DFT results

Task: estimate the PBEsol+DMFT result for the trigonal MoZnInF6(11-20) surface (P312, #149) (11.0 Å thick).
Answer: calculated energy band gap 2.7 eV

Task: estimate the EV93 result for orthorhombic V11Co (Immm, #71).
Answer: calculated energy band gap 0.0 eV

Q: What does HSE06 give for the monoclinic ScPdAu4(010) surface (C2/m, #12) (4.3 Å thick)?
A: The calculated energy band gap is 0.0 eV.

When IrP2 (P21/c) is measured, the optical gap is 1.1 eV (300 K, direct).
Q: What does HSE06 give for IrP2 (P21/c)?
A: The calculated energy band gap is 1.3 eV.

Q: What does HSE06 give for rhombohedral AuSnSb (R3, #146)?
A: The calculated energy band gap is 0.0 eV.

Task: estimate the HSE06 result for the hexagonal Mg3YZn3(0001) surface (P63/m, #176) (6.8 Å thick).
Answer: calculated energy band gap 0.0 eV

Task: estimate the HISS result for tetragonal La2H5 (I41/amd, #141).
Answer: calculated energy band gap 0.0 eV

Task: estimate the r2SCAN+SOC result for orthorhombic CaPdIn2 (Cmcm, #63).
Answer: calculated energy band gap 0.0 eV

Task: estimate the PBEsol result for the monoclinic BiSO3F(010) surface (P21/m, #11) (7.1 Å thick).
Answer: calculated energy band gap 3.0 eV

Task: estimate the HSE06 result for a (001) film of ScZnIn2 (approximately 7 Å in thickness, {0001}-oriented in the parent hexagonal frame, mercury in place of the outermost indium).
Answer: calculated energy band gap 0.0 eV

Q: What does sX-LDA give for the (100) surface of Na4InBr5 (I4/m) (4.8 Å film)?
A: The calculated energy band gap is 2.4 eV.

Q: What does HSE06 give for orthorhombic Cs2YbBr3Cl (Immm, #71) (remark: 4f levels left out)?
A: The calculated energy band gap is 5.7 eV.

Q: What does HSE06 give for the (110) surface of TaCoNiAl (F-43m) (6.3 Å film)?
A: The calculated energy band gap is 0.0 eV.

Task: estimate the TASK result for the cubic BaPdGe(110) surface (P213, #198) (14.3 Å thick).
Answer: calculated energy band gap 0.0 eV

When bulk NbNi2Sn (Fm-3m) is measured, the band gap is 0 eV (a metal, no gap).
Q: What does r2SCAN+rVV10 give for the Heusler NbNi2Sn(110) surface (13.0 Å thick)?
A: The calculated energy band gap is 0.0 eV.

Q: What does r²SCAN give for a sheet of monoclinic CaMnCl6 (C2, #5) (layer count 1)?
A: The calculated energy band gap is 1.9 eV.